Calculations on fersmite (CaNb2O6) (geometry: r2SCAN-rVV10) with r2SCAN (remark: of the electrons alone, at long wavelengths) yield a n of 2.10 and a birefringence of 0.117. When it is measured, the refractive index is 2.07 (along a, alpha index). Calculations on B2 ZrIr with PET-MAD (a learned potential that was trained on r2SCAN), at its own relaxed structure and not DFT's yield an E_f of -0.84 eV per atom.